Computed values

## MnFe2Al [Immm, orthorhombic], Cd(Al), under +0.75% of biaxial strain in the (100) plane ({110} on the underlying cubic axes), 1 in 8
MACE-MPA-0+D3(BJ) (machine-learned potential) results
energy of substitution: 3.1 eV

## VSSe [P63mc], Cl substituting for S, 1 in 8
PBE+D3(BJ) results
energy of substitution: -0.3 eV

## MoSeTe [P-3m1, trigonal], sheet, 2 layers
rev-vdW-DF2 results
orientationally averaged effective hole mass (harmonic average): 0.771 m_0

## Ag2CS3 [Cmc2_1, orthorhombic]
SevenNet-0 (machine-learned potential) results
enthalpy of formation: 0.1 eV per atom

## purple plague (AuAl2), neutral Al(i), 24-atom cell
DFT-PBEsol results
density of states N(E) averaged over approximately EF ± 0.4 eV: 0.246 states/eV per atom

## Ni2MnGa [I4/mmm, tetragonal], (100) face, 7.5 Å film
vdW-DF-C09 results
magnetic moment: 1.0 μB per atom

## blue gold (AuIn2)
DFT (r2SCAN) results
density of states N(E) averaged over approximately EF ± 0.4 eV: 0.330 states/eV per atom

## GeSSe [P3m1, trigonal], sheet, 2 layers
PBE+D3 results
remark: doubtful
E_vac − EF: 5.5 eV

## AgAuNi4Sn4 [Pm, monoclinic]
MACE-MPA-0 (machine-learned potential) results
G_Hill: 42.02 GPa
VRH Young's modulus: 111.3 GPa

## TiAl4 [Immm], (001) surface, 7.0 Å film
DFT-PBE results
specific surface energy: 1.3 J/m²

## MnFePtNi [P4mm, tetragonal], neutral V(Pt), 32-atom cell
DFT-PBEsol results
density of states N(E) averaged over approximately EF ± 0.4 eV: 0.935 states/eV per atom
electron spin polarization in an energy window around EF: -29.75 %
cell spin magnetic moment: 59.09 Bohr magnetons
maximum site-projected spin moment: 3.379 Bohr magnetons

## β-NaFeO2-type magnesium silicon nitride, (010) face, 16.2 Å film
HSE06@PBE results
computed minimum direct band gap: 4.493 eV
experiment: MgSiN2 (Pna21): smallest direct gap 6.35 eV (film, optical transmittance)

## PdNiSi2 [Pmn2_1, orthorhombic], (010) face, 21.5 Å film
DFT-PBEsol results
density of states N(E) averaged over approximately EF ± 0.2 eV: 0.347 states/eV per atom

## GaAl3N4 [P3m1, trigonal], C(N) (site 4 of 4), under +3% of biaxial strain in the (0001) plane, 25% C
RPBE results
remark: doubtful
cell spin magnetic moment: 0.234 Bohr magnetons
maximum site-projected spin moment: 0.134 Bohr magnetons

## Pb2ZrTiO6 [Pmm2]
PBE0 results
computed largest gap near EF: 4.445 eV
computed HOMO-LUMO energy gap ΔEHL: 4.445 eV

## TaNbRu6 [P4/mmm], Ag substituting for Ru (next to 8 Ru and 4 Ta), 1 in 24
DFT (r2SCAN) results
energy of substitution: 0.9 eV

## CoAgAl2 [P4/mmm, tetragonal], (110) face, 6.1 Å film
DFT-PBEsol results
magnetic moment: 0.1 μB per atom

## HgTe [F-43m], Bi substituting for Te, 12.5% Bi
DFT-PBE results
remark: doubtful
cell spin magnetic moment: 0.328 Bohr magnetons
maximum site-projected spin moment: 0.060 Bohr magnetons

## ScInN2 [P4/mmm]
hybrid DFT (HSE06) results
computed minimum direct band gap: 2.261 eV

## TaV4 [C2/m, monoclinic], (110) face, 8.1 Å film
PET-OMAD-S (machine-learned potential) results
specific surface energy: 2.5 J/m²

## FeNiB [Fmmm, orthorhombic], (110) face, 3.6 Å film
DFT (r2SCAN) results
remark: doubtful: it includes the strain energy of another functional's geometry
specific surface energy: 2.4 J/m²

## molybdenum phosphide [P6_3/mmc, hexagonal], (10-10) face, 5.5 Å film
DFT-PBEsol results
E_vac − EF: 4.8 eV

## GaAlAsSb [R3m], (11-20) surface, 4.2 Å film
DFT (LDA) results
EA: 3.8 eV

## CuHg3S4 [Pmm2, orthorhombic]
PET-MAD-S 1.6 (machine-learned potential) results
enthalpy of formation: -0.2 eV per atom